With GGA-PBEsol, we obtain for MnAuZn₆ (space group P4/mmm) (ferromagnetically ordered) an a of 3.917 Å, a unit cell dimension c of 7.253 Å, a density of 9.614 g/cc and a mean nearest-neighbour (NN) spacing of 2.643 Å.
With HSE06+D3, we obtain for Sr₂TeI₂ (space group R3̄m) an a of 4.753 Å, a unit cell dimension c of 32.90 Å, a density of 4.308 g/cc and a mean nearest-neighbour (NN) spacing of 3.292 Å.
Calculations on C₄H₈N₂OS (space group P2₁/c) with r2SCAN+D3(BJ) yield an a of 4.771 Å, a b lattice parameter of 14.36 Å, a unit cell dimension c of 9.429 Å, a density of 1.436 g/cc, a mean nearest-neighbour (NN) spacing of 1.137 Å and a lattice parameter β (conventional cell) of 108.8 degrees. Experimentally, it has a = 5.079, b = 14.342 Å (single crystal, 298 K, single-crystal X-ray diffraction, on the paper's own axes).
With r²SCAN, we obtain for PbMgSn₃Se₂Te₃ (space group Amm2) (+1% equibiaxial strain in (001)) an a of 6.270 Å, a b lattice parameter of 6.272 Å, a unit cell dimension c of 31.05 Å, a density of 6.138 g/cc, a mean nearest-neighbour (NN) spacing of 2.931 Å and a smallest first-neighbour distance of tin of 2.801 Å.
Calculations on SrRuTeO₆ (space group P312) with HSE yield an a of 5.219 Å, a unit cell dimension c of 5.381 Å, a density of 5.394 g/cc, a mean nearest-neighbour (NN) spacing of 2.005 Å, a smallest first-neighbour distance of oxygen of 1.929 Å and a largest O–ligand distance in the first coordination shell of 1.985 Å.
With r²SCAN, we obtain for 9R-BaRuO₃ (space group R3̄m) (-0.75% [11̄00] uniaxial strain) an a of 5.726 Å, a unit cell dimension c of 21.61 Å, a density of 6.942 g/cc, a mean nearest-neighbour (NN) spacing of 2.164 Å, a smallest first-neighbour distance of oxygen of 1.967 Å and a largest O–ligand distance in the first coordination shell of 2.007 Å. Measurements on unstrained BaRuO3 (9R, R-3m) find a = 5.75, c = 21.6 Å (ceramic).
With r²SCAN, we obtain for CsGeTaS5 (space group P-1) (+3.6% biaxial strain in the (001) plane) an a of 7.342 Å, a b lattice parameter of 7.741 Å, a unit cell dimension c of 9.218 Å, a density of 3.950 g/cc, a mean nearest-neighbour (NN) spacing of 2.418 Å and a smallest first-neighbour distance of tantalum of 2.290 Å. When CsGeTaS5 (P-1) is measured, a = 7.012, b = 7.202, c = 9.267 Å (cell quoted from ICSD entry 417875, on the paper's own axes). When unstrained CsGeTaS5 (triclinic, P-1) is measured, the density is 4.363 g/cm³ (calculated from X-ray cell).
With GGA-PBEsol, we obtain for In₅NAs₃Sb (space group R3m) an a of 4.198 Å, a unit cell dimension c of 52.38 Å, a density of 5.824 g/cc and a mean nearest-neighbour (NN) spacing of 2.510 Å.
With HSE06+D3, we obtain for C6H12Se2 (space group P-1) an a of 4.575 Å, a b lattice parameter of 9.712 Å, a unit cell dimension c of 10.85 Å, a density of 1.867 g/cc and a mean nearest-neighbour (NN) spacing of 1.185 Å.
Calculations on A15 W (+1% [111] uniaxial strain) with r²SCAN yield an a of 5.066 Å, a density of 18.79 g/cc, a mean nearest-neighbour (NN) spacing of 2.605 Å, a smallest first-neighbour distance of tungsten of 2.533 Å, a largest W–ligand distance in the first coordination shell of 3.124 Å and an average Poisson strain of -0.340 %. When unstrained W (β (A15, Cr3Si type), Pm-3n) is measured, the density is 19.1 g/cm³ (pycnometric). When unstrained W (β, cubic, Pm-3n) is measured, a = 5.04 Å.
Calculations on ScCo2 (space group Fd-3m) (no spin) with GGA-PBEsol yield an a of 6.754 Å, a density of 7.020 g/cc and a mean nearest-neighbour (NN) spacing of 2.525 Å. As measured, ScCo2 (C15 Cu2Mg type, Fd-3m) has a = 6.921 Å.
Calculations on hexagonal SrNiO₃ (at 9 GPa) with HSE yield an a of 5.247 Å, a unit cell dimension c of 4.647 Å, a density of 5.825 g/cc, a mean nearest-neighbour (NN) spacing of 1.993 Å, a smallest first-neighbour distance of nickel of 1.835 Å and a largest Ni–ligand distance in the first coordination shell of 1.835 Å. When SrNiO3 (P63/mmc) at ambient pressure is measured, a = 5.354, c = 4.856 Å (powder X-ray diffraction).